Calculated properties

Task: estimate the HSE06 result for SrCoF₆ in R-3m (remark: doubtful: the cell isn't fully relaxed).
Answer: volume 12.9 Å³/atom

Task: estimate the HSE06 result for Ba3CaAg4Se2Te2F4 in I4mm (+1.6% biaxial strain in the (001) plane).
Answer: volume 23.3 Å³/atom

Task: estimate the PBEsol result for TaTiN in P4/nmm.
Answer: volume 12.3 Å³/atom

Q: What does r2SCAN+rVV10 give for In6GaAs7 in R3?
A: The volume is 27.2 Å³/atom.

Task: estimate the HSE06 result for ZrNb2WC4 in R3m.
Answer: volume 11.2 Å³/atom

Task: estimate the PET-OMat-S (machine-learned potential) result for 6H-ZnS in P63mc (+1% biaxial strain in the (10-10) plane).
Answer: volume 20.5 Å³/atom
Experimentally, unstrained ZnS (16-layer polytype, P63mc) has a volume of 19.78 Å³/atom (diffraction).

Q: What does GAM give for NbCr₄Mo₅ in P4/mmm?
A: The volume is 14.3 Å³/atom.

Task: estimate the r2SCAN result for Ba₂Pd₄AuBi₃ in P-4m2.
Answer: volume 25.5 Å³/atom

Q: What does vdW-DF2 give for NbSb₆O₁₂ in R-3?
A: The volume is 16.9 Å³/atom.

Q: What does HSE06+D3 give for Sb2STe2 in P2/m (+1% uniaxial strain along [010])?
A: The volume is 30.0 Å³/atom.

Task: estimate the PBEsol result for Ga₄NAs₃ in Cm (external pressure of 2.5 GPa).
Answer: volume 18.9 Å³/atom

Task: estimate the optPBE-vdW result for Zr₄GaB in P4/mcc (external pressure of 10 GPa).
Answer: volume 17.2 Å³/atom